First-principles data

Q: What does PBEsol give for LaInO$_{3}$ (lanthanum indate) [Imma, No. 74]?
A: The D$_{calc}$ is 7.150 g/cm³, the nearest-neighbor distance averaged over all atoms is 2.187 Å, the lattice constant a is 5.795 Å, the b is 8.349 Å, the unit-cell parameter c is 5.794 Å and the shortest In–X distance (X any atom) is 2.137 Å.

Task: estimate the PBE result for Pb2SSe [R-3m].
Answer: calculated bandgap energy 0.46 eV
In experiments on PbS0.5Se0.5 (alloy, Fm-3m), the band gap is 0.33 eV (300 K).

Q: What does CHGNet 0.3.0 (machine-learned potential) give for In (indium) [Cmme, No. 67] (at 1 GPa) (remark: doubtful)?
A: The Hill shear modulus is 3.63 GPa, the isotropic Young's modulus in the Voigt–Reuss–Hill (VRH) scheme is 10.59 GPa, the isotropic Poisson ratio (VRH) is 0.459, the longitudinal sound speed in the polycrystalline material is 2.606 km s⁻¹, the aggregate shear-wave velocity V$_{S}$ is 0.716 km s⁻¹ and the elastic-constant Debye temperature T$_{D}$ is 81.13 K.
As measured, In (A6 (tetragonal), I4/mmm) at ambient pressure has a longitudinal speed of sound of 2460 m/s and a transverse speed of sound of 710 m/s. As measured, In (A6, I4/mmm) at ambient pressure has a shear modulus of 3.68 GPa. As measured, In (I4/mmm) at ambient pressure has a Debye temperature of 108 K (compiled low-temperature limit). As measured, In (face-centered tetragonal, I4/mmm) at ambient pressure has a Poisson's ratio of 0.46. As measured, In (face-centred tetragonal, I4/mmm) at ambient pressure has a Young's modulus of 10.8 GPa.

Task: estimate the PBEsol result for Zn2SeTe [P3m1] (+3% shear strain between [1-100] and [0001]) (remark: without LO-TO splitting).
Answer: highest Γ-point phonon frequency 212 cm-1

Q: What does rev-vdW-DF2 give for SnGeSSe [Pm, No. 6]?
A: The V/N is 24.1 Å^3/atom.

Q: What does PBE+D3(BJ) give for LuPO$_{4}$ (lutetium orthophosphate) [P2$_{1}$/c, No. 14] (remark: doubtful: it includes the strain energy of another functional's geometry)?
A: The heat of formation is -2.94 eV atom⁻¹.
Experimentally, LuPO4 (I41/amd) has a formation enthalpy of -1956 kJ/mol (powder, 298.15 K, oxide-melt solution calorimetry).

Task: estimate the PBE result for ZrSSe [P-6m2].
Answer: calculated bandgap energy 0.00 eV
Experiment gives ZrSSe (alloy, P-3m1) a band gap of 1.32 eV (optical absorption).

Task: estimate the PET-MAD-S 1.6+D3(BJ) (machine-learned potential) result for cubic CsPbF3 [Pm-3m] (at 2 GPa).
Answer: bulk modulus B 54 GPa

Q: What does MACE-MPA-0 (machine-learned potential) give for HfZn$_{3}$ [I4/mmm, No. 139]?
A: The lowest zone-center optical phonon frequency (negative if imaginary) is 68.11 cm-1.

Task: estimate the MACE-MPA-0 (machine-learned potential) result for Ni$_{2}$GaSb [Pmn2$_{1}$, No. 31] (+2.4% uniaxial strain along [001]).
Answer: V/N 15.7 Å^3/atom

Task: estimate the PBE result for ScPb$_{2}$TaO$_{6}$ [Amm2, No. 38] (+4.5% biaxial strain in the (100) plane) (remark: doubtful).
Answer: energy relative to the unstrained structure 19.43 meV/atom

Q: What does PBEsol give for HfZrSi2 [P21/c] (+3% uniaxial strain along [001])?
A: The V/N is 17.2 Å^3/atom.

Task: estimate the PET-MAD-S 1.6 (machine-learned potential) result for TiWO$_{4}$ [Cmmm, No. 65].
Answer: Hill shear modulus 88.33 GPa and isotropic Young's modulus in the Voigt–Reuss–Hill (VRH) scheme 236.2 GPa

Task: estimate the PET-OMat-S (machine-learned potential) result for Mn$_{2}$NiAgSb$_{2}$ [R3m, No. 160].
Answer: c$_{44}$ 28.70 GPa, isotropic Poisson ratio (VRH) 0.363, longitudinal sound speed in the polycrystalline material 4.016 km s⁻¹, aggregate shear-wave velocity V$_{S}$ 1.865 km s⁻¹ and elastic-constant Debye temperature T$_{D}$ 231.3 K

Q: What does r2SCAN give for PtPbSTe [R3m, No. 160]?
A: The calculated bandgap energy is 0.00 eV.

Q: What does revPBE give for CoAu$_{2}$Cu [C2/m, No. 12] (-1% biaxial strain in the (100) plane)?
A: The net magnetic moment μ is 0.43 μB per atom.

Task: estimate the PET-OMAD-S+D3(BJ) (machine-learned potential) result for Sb$_{4}$SSe$_{2}$Te$_{3}$ [Cm, No. 8] (+2% biaxial strain in the (001) plane).
Answer: V/N 27.1 Å^3/atom

Task: estimate the MACE-MPA-0 (machine-learned potential) result for Ni$_{2}$RuCuAl$_{2}$ [P-4m2, No. 115].
Answer: V/N 15.4 Å^3/atom

Q: What does r2SCAN give for Hf$_{4}$CN$_{3}$ [C2/m, No. 12]?
A: The near-Fermi-level density of states (DOS, window half-width ≈ 0.2 eV) is 0.259 states/eV per atom.

Q: What does LDA give for AlBNAs [R3m] (at 2 GPa)?
A: The near-Fermi-level density of states (DOS, window half-width ≈ 0.2 eV) is 0.147 states/eV per atom.

Q: What does PBEsol give for Ga$_{7}$AlP$_{3}$As$_{5}$ [Cm, No. 8]?
A: The lattice constant a is 13.09 Å, the b is 3.946 Å, the unit-cell parameter c is 13.67 Å, the D$_{calc}$ is 4.693 g/cm³, the nearest-neighbor distance averaged over all atoms is 2.393 Å and the lattice angle β of the conventional cell is 100.0 degrees.

Task: estimate the PBEsol result for Sc3BSn [Pm-3m] (on the lattice of Sc3BPb).
Answer: lowest zone-center optical phonon frequency (negative if imaginary) 122.8 cm-1

Task: estimate the LAK result for GaPb3 [Fm-3m].
Answer: near-Fermi-level density of states (DOS, window half-width ≈ 0.2 eV) 0.614 states/eV per atom

Task: estimate the PBE result for CaPdF$_{6}$ [R-3, No. 148] (remark: without LO-TO splitting).
Answer: highest Γ-point phonon frequency 561 cm-1